Computed values

Formula  Space group  System  Functional  Remark  Result  expt.
Cr2B  I4/mcm  +2% uniaxial strain along [001]  SevenNet-0 (machine-learned potential)  -  V/N 9.4 Å3/atom  unstrained Cr2B (I4/mcm): volume = 9.67 Å³/atom (diffraction)
Sc$_2$GaF$_9$  P$\bar{3}$m1, #164  ε_[0001] = -3.6%, uniaxial  GGA-PBEsol  -  strain-induced change in total energy 3.844 meV/atom; uniaxial stress σ (positive in tension) -2.156 GPa  -
Pb$_4$Sn$_3$S$_6$Se  Cm, #8  ε_[010] = +1%, uniaxial  r²SCAN  -  V/N 26.6 Å3/atom  -
WPdNi$_2$Ge$_2$  P4mm, #99  -  HSE  without LO-TO splitting  top zone-centre optical mode 293 cm^-1  -